{"formula": "molybdenum", "xc": "r2SCAN0", "volume [Å³/atom]": 15.4, "experimental value": "volume 15.57 Å³/atom (diffraction)"}
{"formula": "orthorhombic strontium bismuth niobate", "xc": "vdW-DF-cx", "volume [Å³/atom]": 13.6, "experimental value": "volume 13.53 Å³/atom (diffraction)"}